First-principles data

DFT (r2SCAN) gives Cs2RuCl5Br (I4mm, tetragonal) (uniaxial [100] strain of +0.75%) a lattice constant c of 10.24 angstrom, a calculated density of 3.708 g cm⁻³, a mean nearest-neighbour distance of 2.654 angstrom, a shortest bond length from Cl to its first coordination sphere of 2.339 angstrom, a longest Cl–X distance (X = first-shell neighbor) of 2.360 angstrom and an average lateral strain of -0.206 %.

hybrid DFT (HSE06) predicts that Ge (P43212) (+3% biaxial strain in the (100) plane) has a lattice constant c of 7.274 angstrom, a calculated density of 5.528 g cm⁻³, a mean nearest-neighbour distance of 2.493 angstrom, a shortest bond length from Ge to its first coordination sphere of 2.491 angstrom, a longest Ge–X distance (X = first-shell neighbor) of 2.557 angstrom and an ε⊥ (normal to the (100) plane) of -0.585 %. Measurements on Ge (γ, tP12, P43212) find a density of 5880 kg/m³ (metastable, decompressed from high pressure). Measurements on unstrained Ge (γ, tP12, P41212) find a = 5.93, c = 6.98 Å (metastable, decompressed from β-Ge).

rev-vdW-DF2 predicts that LiO2Br (P42/ncm, tetragonal) (remark: doubtful) has a lattice constant c of 9.581 angstrom.

DFT (r2SCAN) predicts that Zn7Cu (Fmmm, orthorhombic) (remark: doubtful: two programs disagree under PBEsol) has a lattice constant c of 11.32 angstrom.

DFT (r2SCAN) predicts that Ni2Ge (P63/mmc, hexagonal) (uniaxial [11-20] strain of +1.6%) has a lattice constant c of 5.020 angstrom, a calculated density of 9.099 g cm⁻³, a mean nearest-neighbour distance of 2.365 angstrom, a shortest bond length from Ge to its first coordination sphere of 2.292 angstrom, a longest Ge–X distance (X = first-shell neighbor) of 2.653 angstrom and an average lateral strain of -0.579 %. As measured, unstrained Ni2Ge (NiAs type, P63/mmc) has a = 3.95, c = 5.04 Å.

DFT (r2SCAN) predicts that Ti2Ta5 (R-3m, rhombohedral) (uniaxial [11-20] strain of -1%) has a lattice constant c of 20.01 angstrom, a calculated density of 13.36 g cm⁻³, a mean nearest-neighbour distance of 2.811 angstrom, a shortest bond length from Ti to its first coordination sphere of 2.799 angstrom, a longest Ti–X distance (X = first-shell neighbor) of 2.887 angstrom and an average lateral strain of 0.394 %.

DFT (r2SCAN) predicts that Co4Ga3Pb (R-3m, rhombohedral) (remark: doubtful: two programs disagree under PBEsol) has a lattice constant c of 23.15 angstrom.

r2SCAN+D3(BJ) predicts that C24H18N6 (P-1, triclinic) (at p = 0.5 GPa) (remark: doubtful: two programs disagree under rVV10) has a lattice constant c of 9.362 angstrom. Experiment gives C24H18N6 (P-1) a = 6.899, b = 8.655, c = 9.67 Å (single crystal, 298 K, single-crystal X-ray diffraction, on the paper's own axes).

DFT (r2SCAN) predicts that Ti5Al2C3 (R-3m) (+1% uniaxial strain along [11-20]) has a lattice constant c of 48.43 angstrom, a calculated density of 4.133 g cm⁻³, a mean nearest-neighbour distance of 2.254 angstrom, a shortest bond length from C to its first coordination sphere of 2.067 angstrom, a longest C–X distance (X = first-shell neighbor) of 2.201 angstrom and an average lateral strain of -0.179 %. When unstrained Ti5Al2C3 (R-3m) is measured, a = 3.064, c = 48.23 Å (powder, X-ray diffraction).

hybrid DFT (HSE06) gives Al8PAs5Sb2 (R3m, rhombohedral) (-0.5% isotropic strain within the (11-20) plane) a lattice constant c of 79.74 angstrom, a calculated density of 3.755 g cm⁻³, a mean nearest-neighbour distance of 2.458 angstrom, a shortest bond length from As to its first coordination sphere of 2.447 angstrom, a longest As–X distance (X = first-shell neighbor) of 2.482 angstrom and an ε⊥ (normal to the (11-20) plane) of 0.305 %.

DFT-PBEsol predicts that hexagonal CdS (-2% isotropic strain within the (10-10) plane) has a lattice constant c of 6.586 angstrom, a calculated density of 4.920 g cm⁻³, a mean nearest-neighbour distance of 2.511 angstrom, a shortest bond length from Cd to its first coordination sphere of 2.511 angstrom, a longest Cd–X distance (X = first-shell neighbor) of 2.516 angstrom and an ε⊥ (normal to the (10-10) plane) of 2.300 %. When unstrained CdS (hexagonal, P63mc) is measured, a = 4.136, c = 6.714 Å (300 K) and the density is 4.82 g/cm³ (298 K).

DFT (r2SCAN) gives MgGa (C2/m) (+1.6% uniaxial strain along [001]) a lattice constant c of 4.900 angstrom.

DFT-PBEsol gives RbErS2 (R-3m) (+2% uniaxial strain along [1-100]) a lattice constant c of 22.48 angstrom, a calculated density of 4.979 g cm⁻³, a mean nearest-neighbour distance of 2.867 angstrom, a shortest bond length from Rb to its first coordination sphere of 3.284 angstrom, a longest Rb–X distance (X = first-shell neighbor) of 3.294 angstrom and an average lateral strain of -0.624 %. As measured, unstrained RbErS2 (R-3m) has a = 4.026, c = 22.802 Å.

DFT-PBEsol predicts that Ti2CuAl2 (R3m, rhombohedral) (remark: doubtful) has a lattice constant c of 32.80 angstrom.

DFT (r2SCAN) gives FeCo3Zn4 (P4/mmm, tetragonal) (-3% isotropic strain within the (001) plane) (remark: doubtful: the run may have ended in a false, metastable or unconverged electronic or spin state) a lattice constant c of 15.33 angstrom, a calculated density of 8.317 g cm⁻³, a longest Zn–X distance (X = first-shell neighbor) of 2.654 angstrom and an ε⊥ (normal to the (001) plane) of 6.944 %.

DFT (r2SCAN) predicts that Pb4SnS4Te (I4mm) (-0.5% uniaxial strain along [100]) has a lattice constant c of 32.00 angstrom, a calculated density of 6.935 g cm⁻³, a mean nearest-neighbour distance of 2.833 angstrom, a shortest bond length from Te to its first coordination sphere of 3.148 angstrom, a longest Te–X distance (X = first-shell neighbor) of 3.208 angstrom and an average lateral strain of 0.167 %.